1. hexagonal TiSiO₄ (space group P6̄m2), +3% uniaxial strain along [1-100]: r²SCAN cell volume per atom 20.5 Å³ per atom
2. orthorhombic Sr₂AuN (space group Cmcm): GGA-PBEsol cell volume per atom 22.8 Å³ per atom [lab value: volume = 23.61 Å³/atom (diffraction)]
3. monoclinic HfZr₂N₃ (space group C2/m), -1% uniaxial strain along [001]: GGA-PBEsol cell volume per atom 11.6 Å³ per atom
4. orthorhombic Nb₂O₅ (space group Pbam), +1% uniaxial strain along [010]: CHGNet 0.3.0 (machine-learned potential) (remark: doubtful: it relaxed to a cell whose proportions differ from the given one's by over 8%) cell volume per atom 18.5 Å³ per atom [lab value: unstrained Nb2O5 (C2/c): volume = 11.91 Å³/atom (diffraction)]
5. orthorhombic Ti₂TaCu₆Pt₃ (space group Pmm2): r²SCAN cell volume per atom 13.9 Å³ per atom
6. rhombohedral La₂Au₄GaSb (space group R3̄m): PET-MAD-S 1.6 (machine-learned potential) cell volume per atom 23.0 Å³ per atom
7. tetragonal TiV (space group I4₁/amd): MACE-MPA-0 (machine-learned potential) cell volume per atom 14.9 Å³ per atom
8. PdPtGeSi (space group Pm): GGA-PBEsol cell volume per atom 15.4 Å³ per atom
9. tetragonal SrFI (space group P4/nmm): GGA-PBEsol cell volume per atom 26.1 Å³ per atom
10. orthorhombic LaNiHgSi (space group Cmmm): GGA-PBE cell volume per atom 20.9 Å³ per atom
11. δ′-Ti₂N: GFN1-xTB (tight binding) cell volume per atom 12.2 Å³ per atom [lab value: volume = 12.58 Å³/atom (diffraction)]
12. cubic HfRuSi (space group F4̄3m), at 16 GPa: GGA-PBE cell volume per atom 16.8 Å³ per atom
13. NbSi2 (space group P6/mmm): GGA-PBE cell volume per atom 14.9 Å³ per atom [lab value: NbSi2 (P6222): volume = 14.60 Å³/atom (diffraction)]
14. trigonal ordered In₀.₅Ga₀.₅Se₀.₇₅Te₀.₂₅ (space group P3m1), -1.6% biaxial strain in the (0001) plane: PET-MAD-S 1.6+D3(BJ) (machine-learned potential) cell volume per atom 27.7 Å³ per atom
15. monoclinic CSi₇ (space group Pm): MACE-MPA-0 (machine-learned potential) cell volume per atom 17.5 Å³ per atom
16. 1T-HfS2 (space group P-3m1): LDA cell volume per atom 20.7 Å³ per atom
17. monoclinic ordered W₀.₂₅Mo₀.₇₅SSe (space group Pm): PBE+D3(BJ) cell volume per atom 18.6 Å³ per atom
18. Ca2AgPb (space group Amm2): GGA-PBEsol cell volume per atom 27.5 Å³ per atom
19. Al2GaBAs4 (space group P-42m), +2.4% biaxial strain in the (001) plane: MACE-MPA-0 (machine-learned potential) cell volume per atom 21.5 Å³ per atom
20. RuPt (space group P4/mmm): r²SCAN cell volume per atom 14.4 Å³ per atom
21. tetragonal Ba₂BiNbO₆ (space group P4/mmm): GGA-PBEsol cell volume per atom 15.7 Å³ per atom
22. Si-III: EDIP (force field) cell volume per atom 18.7 Å³ per atom [lab value: volume = 18.26 Å³/atom (diffraction)]
23. Co3Cu3Sn2 (space group Pmm2), -0.75% uniaxial strain along [010]: GGA-PBEsol cell volume per atom 12.9 Å³ per atom
24. hexagonal ordered Mo₀.₅W₀.₅N (space group P6̄m2), P-6m2 order with 6% unlike pairs: GGA-PBE cell volume per atom 10.1 Å³ per atom